Computed values

* AlIn3P3Sb [Pm], +2.4% uniaxial strain along [100]: hybrid DFT (HSE06) theoretical band gap 0.73 eV
* Cu2CdSiSSe3 [Cm], +1.6% uniaxial strain along [100]: DFT (r2SCAN) (remark: without LO-TO splitting) highest-frequency Γ mode without LO–TO splitting 456 cm^-1
* reidite-type hafnium(IV) silicate, -1.2% biaxial strain in the (110) plane: HSE06+BSE Eb (lowest direct exciton) 0.873 eV, optical gap (lowest bright exciton) 5.979 eV, index of refraction n at a wavelength of 589 nm accounting for electron-hole attraction 2.052
* KSeO4 [P-1]: DFT (PBEsol) low-frequency dielectric constant 5.7
* BaCaZn2Ga2 [P-3m1]: PBEsol+D3(BJ) formation enthalpy -0.42 eV atom⁻¹
* Na2SiTeO6 [R3]: SevenNet-0 (machine-learned potential) isotropic shear modulus μ (Hill approximation) 41.39 GPa, VRH-averaged elastic modulus E 107.2 GPa, C11 224.9 GPa, C12 92.40 GPa, C13 29.82 GPa, C33 108.4 GPa
* MgCd3Hg2S6 [P3m1]: PET-OMAD-S (machine-learned potential) volume per atom 24.6 Å3/atom
* Hg3ZnSeSTe2 [Amm2]: PBE0 volume per atom 29.6 Å3/atom
* Hf4S5Te3 [Pm]: HISS+SOC (remark: doubtful) theoretical band gap 0.42 eV
* La3In2 [Immm], -2.4% biaxial strain in the (010) plane: r2SCAN+SOC volume per atom 31.2 Å3/atom
* Ag2PtPd [P4/mmm]: MS1 formation enthalpy 0.04 eV atom⁻¹
* Ca2Pd2In [Immm]: DFT (PBEsol) DOS within ~0.2 eV of EF 0.560 states/eV per atom, isotropic shear modulus μ (Hill approximation) 26.72 GPa, VRH-averaged elastic modulus E 70.82 GPa, intraband plasma frequency ωp (isotropic average) 5.042 eV, orientation-averaged ρλ product 12.85 10⁻¹⁶ Ω m², isotropic Poisson ratio (VRH) 0.325
* SnSe2O6 [P2_1/c], -1.2% biaxial strain in the (100) plane: DFT (r2SCAN) lowest optical-branch frequency at the BZ center (negative for an imaginary mode) 30.13 cm^-1
* AgZn2AlSe3S [Cm]: DFT (PBEsol) bulk elastic modulus 67 GPa
* AlB2-type scandium diboride, +1.6% biaxial strain in the (0001) plane: DFT (PBEsol) volume per atom 10.1 Å3/atom; vs measured: unstrained ScB2 (P6/mmm): volume = 10.08 Å³/atom (diffraction)
* Ca5MgSSe5 [Cm]: DFT (LDA) volume per atom 23.5 Å3/atom
* Cu4Zn2Si2Se7S [Pm]: DFT (PBEsol) (remark: doubtful) low-frequency dielectric constant 11.4
* NbSn3S2Se6 [P3m1], on the lattice of NbMo3S2Se6: r2SCAN+D3(BJ) DOS within ~0.4 eV of EF 0.492 states/eV per atom
* MgScIrGe [F-43m]: MS0 formation enthalpy -0.53 eV atom⁻¹
* Na2LiLu3S6 [C2/m]: DFT (r2SCAN) average high-frequency dielectric constant 4.987, mean long-wavelength refractive index 2.233
* scandium oxysulphide [P-3m1], -4.5% uniaxial strain along [0001]: N12 volume per atom 12.8 Å3/atom; vs measured: unstrained Sc2O2S (P63/mmc): volume = 13.43 Å³/atom (diffraction)
* CaCuF6 [R-3], -1.6% biaxial strain in the (0001) plane: PBEsol+SOC magnetization M 0.12 Bohr magnetons per atom
* Sm2ZnAl [P4/mmm]: DFT (PBEsol) C12 34.53 GPa, C13 37.96 GPa, C33 59.08 GPa, C44 46.28 GPa, highest spin moment of any atom 5.650 Bohr magnetons, isotropic Poisson ratio (VRH) 0.250
* TiTeS2 [Pmn2_1]: r2SCAN+D3(BJ) ρ 4.725 g cm⁻³, mean nearest-neighbor separation 2.444 Å, unit cell dimension a 3.534 Å, b-axis length 9.451 Å, length of lattice vector c 5.041 Å, mean nearest-neighbor distance dNN(S) 2.444 Å